Computed values

NaSr6O6F (R-3, No. 148) was studied in PBEsol, where its formation energy equals -2.7 eV per atom.

Within r²SCAN, the (0001) facet of Ba4Eu4Zn3PtO15 (P63mc, No. 186) (remark: may be polar) is found to have a surface energy of 1.0 J/m².

ScMgCu4 (F-43m, No. 216) was studied in r²SCAN, where its volume equals 14 Å³ per atom.

GaP6N11 (Cm, No. 8) was studied in r²SCAN, where its electronic permittivity by r2SCAN equals 4.70.

LaReO4(CO3) (P21/c) was studied in r²SCAN+rVV10, where its density equals 4.81 g/cm³, its energy above competing phases equals 6 meV/atom and its cohesive energy equals 6.28 eV/atom.

Cd5(BO3)2F4 (P21/c, No. 14) was studied in HSE06, where its computed least direct gap equals 3.60 eV, its computed band gap with spin-orbit coupling equals 3.54 eV, its density equals 5.72 g/cm³ and its energy above competing phases equals 6 meV/atom.

Within r²SCAN, NZP-type sodium zirconium arsenate is found to have a magnetic moment of 0.0 μB per atom.

The (10-17) facet of Ca2Ir5Ga2 (R-3m, No. 166) was studied in r²SCAN, where its work function equals 3.9 eV.

The (0001) facet of Zr9C6As4 (R-3m, No. 166) was studied in r²SCAN, where its surface energy equals 0.4 J/m².

Within r²SCAN+rVV10, La5Ag2Sb (I4/mcm, No. 140) is found to have a density of 7.03 g/cm³, an energy above competing phases of 39 meV/atom, a cohesive energy of 4.28 eV/atom and a states at Fermi level of 0.99 per eV per atom.

α-plumbous oxide was studied in r²SCAN+rVV10, where its volume equals 20 Å³ per atom. When PbO (P4/nmm) is measured, the volume is 19.68 Å³/atom (77 K, diffraction).

Within DD-r²SCANH with spin-orbit coupling, KYZnTe3 (Cmcm, No. 63) is found to have a computed band gap of 2.3 eV.

Nb2SiB2 (Pmmn) was studied in PBEsol, where its density equals 6.84 g/cm³, its energy above competing phases equals 37 meV/atom and its states at Fermi level equals 0.21 per eV per atom.

The (0 0 1) facet of Ba5Nb2O9(O2) (Cmcm, No. 63) was studied in r²SCAN (remark: may be polar), where its surface energy equals 1.1 J/m².

Within r²SCAN+U, rhodonite (manganese(II) metasilicate) is found to have a computed least direct gap of 3.29 eV.

RbW2O4F5 (P2/c, No. 13) was studied in HSE06+D3, where its formation energy equals -2.5 eV per atom.